Computed values

## tetragonal LaTaO4 (space group I4_1/a)
r²SCAN results
atomic volume: 14 Å³ per atom
measured: LaTaO4 (Cmc21): volume = 13.72 Å³/atom (diffraction)